| crystal | symmetry | case | functional | remark | result | observed |
|---|---|---|---|---|---|---|
| germanium disulfide (GeS2) | I-42d, tetragonal | - | PBE+D3(BJ) | doubtful: it relaxed to a cell whose proportions differ from the given one's by over 8% | theoretical maximum gap around the Fermi energy 2.155 eV; theoretical energy of the lowest unoccupied state relative to the highest occupied state 2.155 eV | GeS2 (phase not stated): band gap 3.4 eV |
| MgZnO2 | Pmmn | Na substituting for Mg (site 2 of 2), 25% Na | r²SCAN | - | theoretical maximum gap around the Fermi energy 2.731 eV; theoretical energy of the lowest unoccupied state relative to the highest occupied state 0.000 eV | MgZnO2 (alloy, P63mc): band gap 4.5 eV (film) |
| Ge3Sc6Sb6As2Te19 | P31m, trigonal | far pair | rev-vdW-DF2 | - | theoretical maximum gap around the Fermi energy 0.289 eV; theoretical energy of the lowest unoccupied state relative to the highest occupied state 0.000 eV | - |
| ordered GaTe0.5Se0.5 | P-6m2, hexagonal | neutral Te vacancy, 32-atom cell | HSE06@PBE | - | theoretical maximum gap around the Fermi energy 0.587 eV; theoretical energy of the lowest unoccupied state relative to the highest occupied state 0.587 eV | GaTe0.5Se0.5 (alloy, monoclinic, C2/m): band gap 1.8 eV (nanostructure, photoluminescence) |
| Li2SnWO6 | R3, rhombohedral | Cd dopant on a Li site (site 1 of 2), 1 in 8 | r²SCAN | - | theoretical maximum gap around the Fermi energy 3.110 eV; theoretical energy of the lowest unoccupied state relative to the highest occupied state 0.000 eV | - |
| Sn2GeSiO8 | Cmmm, orthorhombic | neutral Sn vacancy, 24-atom cell | GGA-PBEsol | doubtful: the moment doesn't fit the electron count, so bands are partly filled on this k-mesh | theoretical maximum gap around the Fermi energy 1.254 eV; theoretical energy of the lowest unoccupied state relative to the highest occupied state 0.000 eV | - |
| CdS | I4/mmm | under +3% of biaxial strain in the (001) plane | SCAN | - | theoretical maximum gap around the Fermi energy 0.391 eV; theoretical energy of the lowest unoccupied state relative to the highest occupied state 0.391 eV | unstrained CdS (wurtzite, P63mc): band gap 2.42 eV (at Γ) |
| CdZn2S3 | R3, rhombohedral | neutral Cd vacancy (site 2 of 2), 24-atom cell | GGA-PBE | doubtful: the moment doesn't fit the electron count, so bands are partly filled on this k-mesh | theoretical maximum gap around the Fermi energy 1.531 eV; theoretical energy of the lowest unoccupied state relative to the highest occupied state 0.000 eV | - |
| In2Ga2Se3Te | - | As dopant on a Se site (site 3 of 3) in a sheet, 8.33% As | GGA-PBEsol | - | theoretical maximum gap around the Fermi energy 1.145 eV; theoretical energy of the lowest unoccupied state relative to the highest occupied state 0.000 eV | - |
| Ga2AlAs3 | Imm2 | - | revPBE+D3(BJ) | - | theoretical maximum gap around the Fermi energy 0.660 eV; theoretical energy of the lowest unoccupied state relative to the highest occupied state 0.660 eV | - |
| CsAgO | I4/mmm, tetragonal | neutral H in an interstitial position, 36-atom cell | GGA-PBEsol | - | theoretical maximum gap around the Fermi energy 1.218 eV; theoretical energy of the lowest unoccupied state relative to the highest occupied state 0.000 eV | - |
| Ga5AlN6 | P31m | - | GGA-PBE | - | theoretical maximum gap around the Fermi energy 2.287 eV; theoretical energy of the lowest unoccupied state relative to the highest occupied state 2.287 eV | - |
| ordered InSe0.75S0.25 | P3m1, trigonal | Cl dopant on a S site, 1 in 4 | PBE+D3(BJ) | doubtful: the moment doesn't fit the electron count, so bands are partly filled on this k-mesh | theoretical maximum gap around the Fermi energy 0.340 eV; theoretical energy of the lowest unoccupied state relative to the highest occupied state 0.000 eV | - |
| In2Al2P3As | Pmm2 | Cd substituting for Al (next to 4 P), 1 in 8 | AM05 | - | theoretical maximum gap around the Fermi energy 1.213 eV; theoretical energy of the lowest unoccupied state relative to the highest occupied state 0.000 eV | - |
| wurtzite H4NF | - | neutral H vacancy (site 2 of 2), 36-atom cell | HSE06@PBE | doubtful | theoretical maximum gap around the Fermi energy 4.314 eV | - |
| Mg2Zn2SSe3 | P3m1, trigonal | Al dopant on a Zn site (next to 4 Se), 12.5% Al | HSE | - | theoretical maximum gap around the Fermi energy 2.647 eV; theoretical energy of the lowest unoccupied state relative to the highest occupied state 0.000 eV | - |
| zirconium disulfide (ZrS2) | - | Se dopant on a S site in a sheet, 1 in 24 | GGA-PBEsol | doubtful | theoretical maximum gap around the Fermi energy 0.969 eV | - |
| Hf2ZrTiO8 | P-42m | - | HSEsol | - | theoretical maximum gap around the Fermi energy 5.135 eV; theoretical energy of the lowest unoccupied state relative to the highest occupied state 5.135 eV | - |
| matlockite-type CaFCl | - | - | GGA-PBEsol | - | theoretical maximum gap around the Fermi energy 5.517 eV; theoretical energy of the lowest unoccupied state relative to the highest occupied state 5.517 eV | - |
| SnOS | P213 | - | HSE06@PBE | - | theoretical maximum gap around the Fermi energy 0.863 eV; theoretical energy of the lowest unoccupied state relative to the highest occupied state 0.863 eV | - |
| Bi2Sb2STe5 | Cm | neutral Te vacancy (site 1 of 5), 30-atom cell | DFT-LDA | - | theoretical maximum gap around the Fermi energy 0.215 eV; theoretical energy of the lowest unoccupied state relative to the highest occupied state 0.215 eV | - |
| Y4HfZrO10 | Amm2, orthorhombic | Sc dopant on an Y site (site 1 of 2), 1 in 8 | HSE | - | theoretical maximum gap around the Fermi energy 5.889 eV; theoretical energy of the lowest unoccupied state relative to the highest occupied state 5.889 eV | - |
| tin dioxide (SnO2) | - | P dopant on an O site in a sheet, 12.5% P | PBEsol+D3(BJ) | doubtful: the cells may be in different spin or electronic states, so their differences needn't come from the stated change | theoretical maximum gap around the Fermi energy 1.520 eV; theoretical energy of the lowest unoccupied state relative to the highest occupied state 0.000 eV | - |
| ordered Ge1.5Si1.5N4 | P-6, hexagonal | S dopant on a N site (next to 3 Si), 1 in 16 | PBEsol+D3 | - | theoretical maximum gap around the Fermi energy 2.368 eV; theoretical energy of the lowest unoccupied state relative to the highest occupied state 0.000 eV | - |
| zincblende tin carbide | F-43m, cubic | B dopant on a C site, 25% B | PBE0 | doubtful | theoretical maximum gap around the Fermi energy 0.833 eV; total magnetization of the cell 0.111 Bohr magnetons; maximum site-projected spin moment 0.019 Bohr magnetons | - |
| marcasite-type RuSb2 | Pnnm | Bi substituting for Sb, 1 in 16 | HSEsol | - | theoretical maximum gap around the Fermi energy 0.447 eV; theoretical energy of the lowest unoccupied state relative to the highest occupied state 0.447 eV | undoped RuSb2 (Pnnm): band gap 0.33 eV (electrical transport) |
| HfSnO4 | I41md | neutral Hf-on-Sn antisite, 24-atom cell | GGA-PBEsol | - | theoretical maximum gap around the Fermi energy 2.532 eV; theoretical energy of the lowest unoccupied state relative to the highest occupied state 2.532 eV | - |
| YSc2In2N5 | C2/m, monoclinic | - | HSE | - | theoretical maximum gap around the Fermi energy 2.532 eV; theoretical energy of the lowest unoccupied state relative to the highest occupied state 2.532 eV | - |
| vacancy-ordered double perovskite cesium tin(IV) chloride | - | In dopant on a Sn site, 1 in 4 | GGA-PBE | doubtful: the moment doesn't fit the electron count, so bands are partly filled on this k-mesh | theoretical maximum gap around the Fermi energy 2.694 eV; theoretical energy of the lowest unoccupied state relative to the highest occupied state 0.000 eV | undoped Cs2SnCl6 (vacancy-ordered double perovskite, Fm-3m): band gap 3.9 eV |
| Al4N3P | Pm | Si substituting for N (site 1 of 3), under +1.5% of biaxial strain in the (001) plane (on the ordered crystal's own axes), 1 in 12 | HSEsol | - | theoretical maximum gap around the Fermi energy 1.267 eV; theoretical energy of the lowest unoccupied state relative to the highest occupied state 0.000 eV | - |
| STO (SrTiO3) | Amm2, orthorhombic | - | AM05 | - | theoretical maximum gap around the Fermi energy 1.858 eV; theoretical energy of the lowest unoccupied state relative to the highest occupied state 1.858 eV | SrTiO3 (cubic perovskite, Pm-3m): band gap 3.25 eV |
| Sn3S5Se | P3m1, trigonal | P dopant on a S site (site 1 of 5), 1 in 20 | PBE+D3(BJ) | - | theoretical maximum gap around the Fermi energy 0.302 eV; theoretical energy of the lowest unoccupied state relative to the highest occupied state 0.000 eV | - |